Compound & Space group & Case & Method & Result & measured \\
\hline
Nb3Mo2CN4 & Amm2 & -1.5% (001) biaxial strain & DFT (PBE) & lattice parameter a 2.812 Å; lattice constant b 2.895 Å; unit-cell parameter c 25.63 Å; density 8.574 g/cm3; avg. NN distance r_NN 2.190 Å; shortest Mo–X distance (X in the first shell) 2.179 Å & - \\
Ni2AuSn & Cmcm & - & DFT (PBEsol) & lattice parameter a 6.066 Å; lattice constant b 8.781 Å; unit-cell parameter c 4.280 Å; density 12.62 g/cm3; avg. NN distance r_NN 2.588 Å; shortest Sn–X distance (X in the first shell) 2.581 Å & - \\
Fe7Co & C2/m & uniaxial [001] strain of +1.5% & DFT (PBE) & lattice parameter a 4.909 Å; lattice constant b 16.03 Å; unit-cell parameter c 2.499 Å; density 8.077 g/cm3; avg. NN distance r_NN 2.450 Å; shortest Co–X distance (X in the first shell) 2.451 Å & - \\
Ti2CrN3 & P-3m1 & - & DFT (PBE) & lattice parameter a 2.999 Å; unit-cell parameter c 7.181 Å; density 5.633 g/cm3; avg. NN distance r_NN 2.097 Å; shortest Ti–X distance (X in the first shell) 2.119 Å; longest Ti bond length in the first coordination shell 2.122 Å & - \\
La5Fe6Co13 & R-3m & - & DFT (PBE) & lattice parameter a 5.119 Å; unit-cell parameter c 48.66 Å & - \\
ordered AlP0.5Sb0.5 & P-4m2 & - & DFT (PBE) & lattice parameter a 4.139 Å; unit-cell parameter c 5.880 Å; density 3.407 g/cm3; avg. NN distance r_NN 2.494 Å & - \\
CaSn & Cmcm & uniaxial [001] strain of +1% & DFT (PBE) & lattice parameter a 4.803 Å; lattice constant b 11.58 Å; unit-cell parameter c 4.435 Å; density 4.276 g/cm3; avg. NN distance r_NN 3.112 Å; shortest Ca–X distance (X in the first shell) 3.260 Å & CaSn (base-centered orthorhombic Cmcm): a = 4.81, b = 11.54, c = 4.35 Å (single crystal, single-crystal X-ray diffraction, on the paper's own axes) \\
CrWN2 & Pmm2 & - & DFT (PBEsol) & lattice parameter a 2.740 Å; lattice constant b 2.774 Å; unit-cell parameter c 4.767 Å; density 12.09 g/cm3; avg. NN distance r_NN 2.090 Å; shortest N–X distance (X in the first shell) 2.076 Å & - \\